Simulation summary

## NaCoN (Pnma)
a learned potential, on a structure that the potential relaxed and DFT didn't results
MLIP-relaxed volume (no DFT relaxation): 12.52 Å³/atom
ΔE$_{f}$ with both energy and relaxation from an ML potential instead of DFT: 0.063 eV atom⁻¹
MLP-predicted formation energy with respect to competing phases for a structure relaxed by the MLP only, without DFT: 108 meV per atom

## Rb$_{4}$PdC$_{16}$Br$_{6}$ (Cm)
a learned potential, on a structure that the potential relaxed and DFT didn't results
MLIP-relaxed volume (no DFT relaxation): 19.30 Å³/atom
ΔE$_{f}$ with both energy and relaxation from an ML potential instead of DFT: -0.618 eV atom⁻¹
MLP-predicted formation energy with respect to competing phases for a structure relaxed by the MLP only, without DFT: 31 meV per atom

## Li$_{8}$Ga$_{3}$B (P3m1)
a learned potential, on a structure that the potential relaxed and DFT didn't results
MLIP-relaxed volume (no DFT relaxation): 14.10 Å³/atom
ΔE$_{f}$ with both energy and relaxation from an ML potential instead of DFT: -0.063 eV atom⁻¹
MLP-predicted formation energy with respect to competing phases for a structure relaxed by the MLP only, without DFT: 200 meV per atom

## Li$_{14}$Si$_{3}$O$_{13}$ (C2)
a learned potential, on a structure that the potential relaxed and DFT didn't results
MLIP-relaxed volume (no DFT relaxation): 9.13 Å³/atom
ΔE$_{f}$ with both energy and relaxation from an ML potential instead of DFT: -2.559 eV atom⁻¹
MLP-predicted formation energy with respect to competing phases for a structure relaxed by the MLP only, without DFT: 64 meV per atom

## NaAlGe$_{2}$O$_{6}$ (R3)
a learned potential, on a structure that the potential relaxed and DFT didn't results
MLIP-relaxed volume (no DFT relaxation): 9.27 Å³/atom
ΔE$_{f}$ with both energy and relaxation from an ML potential instead of DFT: -2.281 eV atom⁻¹
MLP-predicted formation energy with respect to competing phases for a structure relaxed by the MLP only, without DFT: 143 meV per atom

## BiNiReO$_{6}$ (P$\bar{1}$)
a learned potential, on a structure that the potential relaxed and DFT didn't results
MLIP-relaxed volume (no DFT relaxation): 14.76 Å³/atom
ΔE$_{f}$ with both energy and relaxation from an ML potential instead of DFT: -1.393 eV atom⁻¹
MLP-predicted formation energy with respect to competing phases for a structure relaxed by the MLP only, without DFT: 49 meV per atom

## Bi$_{2}$Ni$_{6}$O$_{11}$ (P$\bar{1}$)
a learned potential, on a structure that the potential relaxed and DFT didn't results
MLIP-relaxed volume (no DFT relaxation): 11.34 Å³/atom
ΔE$_{f}$ with both energy and relaxation from an ML potential instead of DFT: -1.033 eV atom⁻¹
MLP-predicted formation energy with respect to competing phases for a structure relaxed by the MLP only, without DFT: 77 meV per atom

## AgCuS (Cmcm)
a learned potential, on a structure that the potential relaxed and DFT didn't results
MLIP-relaxed volume (no DFT relaxation): 18.48 Å³/atom
ΔE$_{f}$ with both energy and relaxation from an ML potential instead of DFT: -0.159 eV atom⁻¹
MLP-predicted formation energy with respect to competing phases for a structure relaxed by the MLP only, without DFT: 10 meV per atom
lab value: volume 18.00 Å³/atom (diffraction)

## ZnVO$_{3}$ (R3c)
a learned potential, on a structure that the potential relaxed and DFT didn't results
MLIP-relaxed volume (no DFT relaxation): 9.78 Å³/atom
ΔE$_{f}$ with both energy and relaxation from an ML potential instead of DFT: -2.156 eV atom⁻¹
MLP-predicted formation energy with respect to competing phases for a structure relaxed by the MLP only, without DFT: 67 meV per atom

## MnNiAs (F$\bar{4}$3m)
a learned potential, on a structure that the potential relaxed and DFT didn't results
MLIP-relaxed volume (no DFT relaxation): 14.76 Å³/atom
ΔE$_{f}$ with both energy and relaxation from an ML potential instead of DFT: -0.375 eV atom⁻¹
MLP-predicted formation energy with respect to competing phases for a structure relaxed by the MLP only, without DFT: 36 meV per atom

## BaMn$_{2}$O$_{4}$ (P2$_{1}$/m)
a learned potential, on a structure that the potential relaxed and DFT didn't results
MLIP-relaxed volume (no DFT relaxation): 12.38 Å³/atom
ΔE$_{f}$ with both energy and relaxation from an ML potential instead of DFT: -2.261 eV atom⁻¹
MLP-predicted formation energy with respect to competing phases for a structure relaxed by the MLP only, without DFT: 156 meV per atom

## Cs$_{3}$W$_{2}$O$_{3}$F$_{9}$ (Cm)
a learned potential, on a structure that the potential relaxed and DFT didn't results
MLIP-relaxed volume (no DFT relaxation): 20.56 Å³/atom
ΔE$_{f}$ with both energy and relaxation from an ML potential instead of DFT: -2.795 eV atom⁻¹
MLP-predicted formation energy with respect to competing phases for a structure relaxed by the MLP only, without DFT: -4 meV per atom

## LiHoC2O6 (P3)
a learned potential, on a structure that the potential relaxed and DFT didn't results
MLIP-relaxed volume (no DFT relaxation): 11.95 Å³/atom
ΔE$_{f}$ with both energy and relaxation from an ML potential instead of DFT: -2.301 eV atom⁻¹
MLP-predicted formation energy with respect to competing phases for a structure relaxed by the MLP only, without DFT: 103 meV per atom

## LaAlF$_{6}$ (Pnma)
a learned potential, on a structure that the potential relaxed and DFT didn't results
MLIP-relaxed volume (no DFT relaxation): 13.36 Å³/atom
ΔE$_{f}$ with both energy and relaxation from an ML potential instead of DFT: -4.108 eV atom⁻¹
MLP-predicted formation energy with respect to competing phases for a structure relaxed by the MLP only, without DFT: 104 meV per atom

## Li3AlTiO5 (P4/nmm)
a learned potential, on a structure that the potential relaxed and DFT didn't results
MLIP-relaxed volume (no DFT relaxation): 9.97 Å³/atom
ΔE$_{f}$ with both energy and relaxation from an ML potential instead of DFT: -2.840 eV atom⁻¹
MLP-predicted formation energy with respect to competing phases for a structure relaxed by the MLP only, without DFT: 144 meV per atom

## LaBiCoAlO$_{6}$ (R3)
a learned potential, on a structure that the potential relaxed and DFT didn't results
MLIP-relaxed volume (no DFT relaxation): 10.79 Å³/atom
ΔE$_{f}$ with both energy and relaxation from an ML potential instead of DFT: -2.454 eV atom⁻¹
MLP-predicted formation energy with respect to competing phases for a structure relaxed by the MLP only, without DFT: 55 meV per atom

## Ba$_{2}$CoRuO$_{6}$ (Fm$\bar{3}$m)
a learned potential, on a structure that the potential relaxed and DFT didn't results
MLIP-relaxed volume (no DFT relaxation): 12.57 Å³/atom
ΔE$_{f}$ with both energy and relaxation from an ML potential instead of DFT: -2.027 eV atom⁻¹
MLP-predicted formation energy with respect to competing phases for a structure relaxed by the MLP only, without DFT: 46 meV per atom

## Y$_{3}$Pd$_{2}$Ga$_{5}$Al$_{4}$ (Immm)
a learned potential, on a structure that the potential relaxed and DFT didn't results
MLIP-relaxed volume (no DFT relaxation): 18.21 Å³/atom
ΔE$_{f}$ with both energy and relaxation from an ML potential instead of DFT: -0.729 eV atom⁻¹
MLP-predicted formation energy with respect to competing phases for a structure relaxed by the MLP only, without DFT: 30 meV per atom

## Ba3BeVO6 (P21)
a learned potential, on a structure that the potential relaxed and DFT didn't results
MLIP-relaxed volume (no DFT relaxation): 16.08 Å³/atom
ΔE$_{f}$ with both energy and relaxation from an ML potential instead of DFT: -2.910 eV atom⁻¹
MLP-predicted formation energy with respect to competing phases for a structure relaxed by the MLP only, without DFT: 95 meV per atom

## Li2FeSi2 (R-3m)
a learned potential, on a structure that the potential relaxed and DFT didn't results
MLIP-relaxed volume (no DFT relaxation): 12.06 Å³/atom
ΔE$_{f}$ with both energy and relaxation from an ML potential instead of DFT: -0.203 eV atom⁻¹
MLP-predicted formation energy with respect to competing phases for a structure relaxed by the MLP only, without DFT: 117 meV per atom

## CsCoMnTe2 (I-4m2)
a learned potential, on a structure that the potential relaxed and DFT didn't results
MLIP-relaxed volume (no DFT relaxation): 29.55 Å³/atom
ΔE$_{f}$ with both energy and relaxation from an ML potential instead of DFT: -0.613 eV atom⁻¹
MLP-predicted formation energy with respect to competing phases for a structure relaxed by the MLP only, without DFT: 114 meV per atom

## LaY$_{5}$Ga$_{2}$O$_{11}$ (Cm)
a learned potential, on a structure that the potential relaxed and DFT didn't results
MLIP-relaxed volume (no DFT relaxation): 14.30 Å³/atom
ΔE$_{f}$ with both energy and relaxation from an ML potential instead of DFT: -3.459 eV atom⁻¹
MLP-predicted formation energy with respect to competing phases for a structure relaxed by the MLP only, without DFT: 94 meV per atom

## TlPdSb$_{2}$O$_{8}$ (P1)
a learned potential, on a structure that the potential relaxed and DFT didn't results
MLIP-relaxed volume (no DFT relaxation): 11.91 Å³/atom
ΔE$_{f}$ with both energy and relaxation from an ML potential instead of DFT: -1.146 eV atom⁻¹
MLP-predicted formation energy with respect to competing phases for a structure relaxed by the MLP only, without DFT: 58 meV per atom

## Mn$_{2}$Co$_{2}$B (Ibam)
a learned potential, on a structure that the potential relaxed and DFT didn't results
MLIP-relaxed volume (no DFT relaxation): 9.83 Å³/atom
ΔE$_{f}$ with both energy and relaxation from an ML potential instead of DFT: -0.007 eV atom⁻¹
MLP-predicted formation energy with respect to competing phases for a structure relaxed by the MLP only, without DFT: 228 meV per atom

## Sc$_{2}$Pb (Pnma)
a learned potential, on a structure that the potential relaxed and DFT didn't results
MLIP-relaxed volume (no DFT relaxation): 23.21 Å³/atom
ΔE$_{f}$ with both energy and relaxation from an ML potential instead of DFT: -0.474 eV atom⁻¹
MLP-predicted formation energy with respect to competing phases for a structure relaxed by the MLP only, without DFT: 45 meV per atom

## Sc$_{2}$TcO$_{5}$ (Cmcm)
a learned potential, on a structure that the potential relaxed and DFT didn't results
MLIP-relaxed volume (no DFT relaxation): 12.76 Å³/atom
ΔE$_{f}$ with both energy and relaxation from an ML potential instead of DFT: -2.962 eV atom⁻¹
MLP-predicted formation energy with respect to competing phases for a structure relaxed by the MLP only, without DFT: 98 meV per atom

## Pb$_{4}$BiFeS$_{7}$ (C2)
a learned potential, on a structure that the potential relaxed and DFT didn't results
MLIP-relaxed volume (no DFT relaxation): 25.05 Å³/atom
ΔE$_{f}$ with both energy and relaxation from an ML potential instead of DFT: -0.394 eV atom⁻¹
MLP-predicted formation energy with respect to competing phases for a structure relaxed by the MLP only, without DFT: 97 meV per atom

## Bi$_{2}$TcO$_{5}$ (C2/m)
a learned potential, on a structure that the potential relaxed and DFT didn't results
MLIP-relaxed volume (no DFT relaxation): 14.50 Å³/atom
ΔE$_{f}$ with both energy and relaxation from an ML potential instead of DFT: -1.290 eV atom⁻¹
MLP-predicted formation energy with respect to competing phases for a structure relaxed by the MLP only, without DFT: 27 meV per atom

## Ag3WO3F3 (P21/m)
a learned potential, on a structure that the potential relaxed and DFT didn't results
MLIP-relaxed volume (no DFT relaxation): 14.09 Å³/atom
ΔE$_{f}$ with both energy and relaxation from an ML potential instead of DFT: -1.486 eV atom⁻¹
MLP-predicted formation energy with respect to competing phases for a structure relaxed by the MLP only, without DFT: 82 meV per atom

## Cs$_{2}$TeO$_{3}$ (P31m)
a learned potential, on a structure that the potential relaxed and DFT didn't results
MLIP-relaxed volume (no DFT relaxation): 23.83 Å³/atom
ΔE$_{f}$ with both energy and relaxation from an ML potential instead of DFT: -1.626 eV atom⁻¹
MLP-predicted formation energy with respect to competing phases for a structure relaxed by the MLP only, without DFT: 60 meV per atom

## Tl$_{2}$Si$_{2}$Te$_{5}$ (R3)
a learned potential, on a structure that the potential relaxed and DFT didn't results
MLIP-relaxed volume (no DFT relaxation): 33.11 Å³/atom
ΔE$_{f}$ with both energy and relaxation from an ML potential instead of DFT: -0.139 eV atom⁻¹
MLP-predicted formation energy with respect to competing phases for a structure relaxed by the MLP only, without DFT: 42 meV per atom

## Zr$_{2}$NiSi$_{2}$ (P4/mbm)
a learned potential, on a structure that the potential relaxed and DFT didn't results
MLIP-relaxed volume (no DFT relaxation): 15.92 Å³/atom
ΔE$_{f}$ with both energy and relaxation from an ML potential instead of DFT: -0.824 eV atom⁻¹
MLP-predicted formation energy with respect to competing phases for a structure relaxed by the MLP only, without DFT: 121 meV per atom